First-principles data

Calculations on NbBr5 (P-1) with PBE yield a volume per atom of 41 Å3/atom. In experiments on it, the volume is 30.28 Å³/atom (215 K, diffraction).
With rev-vdW-DF2, we obtain for YNiGe3 (Cmmm, #65) a volume per atom of 18 Å3/atom.
With r2SCAN+D4, we obtain for LiNb3O8 (lithium triniobate) (P2_1/c, #14) a volume per atom of 11 Å3/atom. Experiment gives it a volume of 11.40 Å³/atom (diffraction).
Calculations on FeB-type YPt (Pnma, #62) with revPBE yield a volume per atom of 23 Å3/atom.
With vdW-DF-cx, we obtain for Co3Sn2S2 (R-3m, #166) a volume per atom of 15 Å3/atom. In the lab, Co3Sn2S2 (R-3m) shows a volume of 15.54 Å³/atom (diffraction).
With r2SCAN-L, we obtain for orthorhombic silicon diselenide (Ibam, #72) a volume per atom of 30 Å3/atom. As measured, it has a volume of 28.28 Å³/atom (diffraction).
With PET-OMATPES (a learned potential that was trained on r2SCAN), at its own relaxed structure and not DFT's, we obtain for TaPt3 (P21/m) a volume per atom of 16 Å3/atom. Experimentally, it has a volume of 15.35 Å³/atom (diffraction).
With r2SCAN0, we obtain for CaB6 (calcium hexaboride) (Pm-3m, #221) a volume per atom of 10 Å3/atom. Experimentally, it has a volume of 10.17 Å³/atom (diffraction).
With r2SCAN+D4, we obtain for Ba3ZnSb2O9 (P63/mmc) a volume per atom of 14 Å3/atom. Measurements on it find a volume of 14.29 Å³/atom (diffraction).
Calculations on fluorite-type cobalt disilicide (Fm-3m, #225) with BEEF-vdW yield a volume per atom of 13 Å3/atom. Experiment gives it a volume of 12.87 Å³/atom (diffraction).
With r2SCANh, we obtain for vacancy-ordered double perovskite cesium tin(IV) iodide a volume per atom of 46 Å3/atom. In experiments on it, the volume is 43.67 Å³/atom (293 K, diffraction).
With PBE+D3, we obtain for CrOCl (chromium(III) oxychloride) (Pmmn, #59) a volume per atom of 16 Å3/atom.
Calculations on thenardite-type cadmium orthosilicate with r2SCAN0 yield a volume per atom of 12 Å3/atom.
Calculations on bowieite (rhodium(III) sulfide) with r2SCAN yield a volume per atom of 16 Å3/atom. Experiment gives it a volume of 15.54 Å³/atom (diffraction).
Calculations on Ca4GdO(BO3)3 (Cm) with r2SCAN+D4 yield a volume per atom of 12 Å3/atom. As measured, it has a volume of 12.49 Å³/atom (diffraction).
With r2SCANh, we obtain for CsCdAuS2 (Cmme, #67) a volume per atom of 29 Å3/atom. Experimentally, CsCdAuS2 (Cmme) has a volume of 27.93 Å³/atom (diffraction).
Calculations on LuCo3 (R-3m) with vdW-DF3-opt2 yield a volume per atom of 14 Å3/atom.
Calculations on Mn3Sn (P6_3/mmc, #194) with HSEsol yield a volume per atom of 18 Å3/atom. Measurements on Mn3Sn (P63/mmc) find a volume of 15.77 Å³/atom (diffraction).
With vdW-DF2, we obtain for ThOTe (thorium oxytelluride) (P4/nmm, #129) (remark: it relaxed far from the starting structure) a volume per atom of 27 Å3/atom. As measured, it has a volume of 21.47 Å³/atom (diffraction).
With HSE06+D3, we obtain for bromargyrite (silver bromide) a volume per atom of 23 Å3/atom. When it is measured, the volume is 24.04 Å³/atom (diffraction).
With LDA, we obtain for Nb5Ga3 (I4/mcm, #140) a volume per atom of 16 Å3/atom. As measured, Nb5Ga3 (I4/mcm) has a volume of 16.78 Å³/atom (diffraction).
With vdW-DF3-opt2, we obtain for Rh2FeSn (I4/mmm) a volume per atom of 15 Å3/atom.
Calculations on V2CAs (P63/mmc) with r2SCAN+D4 yield a volume per atom of 12 Å3/atom.
Calculations on CsCl-type PdAl with r2SCANh yield a volume per atom of 14 Å3/atom.
Calculations on Hf5Sn3 (P63/mcm) with PET-MAD (a learned potential that was trained on r2SCAN), at its own relaxed structure and not DFT's yield a volume per atom of 22 Å3/atom. Measurements on Hf5Sn3 (P63/mcm) find a volume of 21.79 Å³/atom (diffraction).
With PET-OMATPES (a learned potential that was trained on r2SCAN), at its own relaxed structure and not DFT's, we obtain for α-antimony trioxide a volume per atom of 17 Å3/atom. In experiments on it, the volume is 17.10 Å³/atom (diffraction).
With vdW-DF-cx, we obtain for NbAu2 (P6/mmm, #191) a volume per atom of 17 Å3/atom. In the lab, it shows a volume of 16.69 Å³/atom (diffraction).
With MS2, we obtain for TlTaS3 (Pnma, #62) a volume per atom of 23 Å3/atom. When TlTaS3 (Pnma) is measured, the volume is 22.97 Å³/atom (diffraction).
With vdW-DF3-opt2, we obtain for orthorhombic barium carbonate (Pnma, #62) a volume per atom of 15 Å3/atom. As measured, BaCO3 (Pnma) has a volume of 15.23 Å³/atom (diffraction).
Calculations on AlN (F-43m) with AM05 yield a volume per atom of 10 Å3/atom. Experimentally, AlN (P63mc) has a volume of 10.43 Å³/atom (diffraction).
Calculations on BaHgSe2 (Pmc21) with SCAN yield a volume per atom of 32 Å3/atom. Experimentally, it has a volume of 30.76 Å³/atom (153 K, diffraction).
Calculations on francisite (BiCu3O2(SeO3)2Cl) with LDA yield a volume per atom of 14 Å3/atom. As measured, it has a volume of 14.73 Å³/atom (diffraction).